Computed values

In the lab, GdPdBi (F-43m) shows a = 6.691 Å (300 K, powder X-ray diffraction). Calculations on GdPdBi (F-43m) with DFT-HSE06 yield a lattice constant a of 6.723 angstrom.
Measurements on BaZnOS (Cmcm) find a = 3.962, b = 12.854, c = 6.117 Å (240 K, diffraction, on the paper's own axes). Calculations on BaZnOS (Cmcm, No. 63) with DFT-r2SCAN yield a lattice constant a of 3.952 angstrom, a lattice constant b of 12.915 angstrom and a c-axis lattice parameter of 6.126 angstrom.